We ran DFT-HSE06 on cesium bromide (P63/mmc, hexagonal) (remark: without LO-TO splitting) and found that its highest-frequency Γ mode without LO–TO splitting is 84 cm-1. Experimentally, CsBr (Pm-3m) has a highest zone-centre phonon of 76.39 cm⁻¹ (measured phonon dispersion).

When In4AgCu (P4/mmm, tetragonal) (with the lattice vectors of AuAgIn4) is calculated with SevenNet-l3i5 (machine-learned potential) (remark: without LO-TO splitting), the highest-frequency Γ mode without LO–TO splitting is 126 cm-1.

When fluorine (C2/m, monoclinic) (at 3 GPa) is calculated with r2SCAN+D3(BJ) (remark: without LO-TO splitting), the highest-frequency Γ mode without LO–TO splitting is 1033 cm-1.

We ran PET-OMat-S+D3(BJ) (machine-learned potential) on AlCuCOCl4 (P-1, triclinic) (+0.5% uniaxial deformation along [100]) (remark: without LO-TO splitting) and found that its highest-frequency Γ mode without LO–TO splitting is 2123 cm-1.

When Fe6ZnSi (P4/mmm) is calculated with PET-OMat-S (machine-learned potential) (remark: without LO-TO splitting), the highest-frequency Γ mode without LO–TO splitting is 341 cm-1.

When TiNbSi2As2 (P4mm) is calculated with DFT-HSE06 (remark: without LO-TO splitting), the highest-frequency Γ mode without LO–TO splitting is 427 cm-1.

When Zr4Ga2CN (P-3m1) is calculated with PET-MAD-S 1.6 (machine-learned potential) (remark: without LO-TO splitting), the highest-frequency Γ mode without LO–TO splitting is 570 cm-1.

When GaPt3 (Pm-3m, cubic) (with the lattice vectors of Pt3Sn) is calculated with DFT-r2SCAN (remark: without LO-TO splitting), the highest-frequency Γ mode without LO–TO splitting is 150 cm-1.

When monoclinic Cu2SiS3 (strained +5.4% in shear between [010] and [100]) is calculated with DFT-HSE06 (remark: without LO-TO splitting), the highest-frequency Γ mode without LO–TO splitting is 575 cm-1.

When GeIn2Te4 (R-3m, rhombohedral) (with the lattice vectors of GeBi2Te4) is calculated with rVV10 (remark: without LO-TO splitting), the highest-frequency Γ mode without LO–TO splitting is 138 cm-1.

We ran MACE-MPA-0 (machine-learned potential) on AuCuGa2O4 (P-6m2) (on the lattice of AgCuGa2O4) (remark: without LO-TO splitting) and found that its highest-frequency Γ mode without LO–TO splitting is 642 cm-1.

When LaPdSi (P-6m2) (-1.2% uniaxial strain along [1-100]) is calculated with DFT-r2SCAN (remark: without LO-TO splitting), the highest-frequency Γ mode without LO–TO splitting is 306 cm-1.

When MgAg2SiTe4 (I-42m) (-3% biaxial strain in the (100) plane, other dimensions held) is calculated with MACE-MPA-0 (machine-learned potential) (remark: without LO-TO splitting), the highest-frequency Γ mode without LO–TO splitting is 340 cm-1.

We ran DFT-PBEsol on Ni2AuIn (P4/mmm) (remark: without LO-TO splitting) and found that its highest-frequency Γ mode without LO–TO splitting is 227 cm-1.

We ran SevenNet-l3i5 (machine-learned potential) on Y2ScInN4 (Cmmm) (remark: without LO-TO splitting) and found that its highest-frequency Γ mode without LO–TO splitting is 575 cm-1.

When CdPb4STe4 (R-3m, rhombohedral) (at 4 GPa) is calculated with CHGNet 0.3.0 (machine-learned potential) (remark: without LO-TO splitting), the highest-frequency Γ mode without LO–TO splitting is 143 cm-1.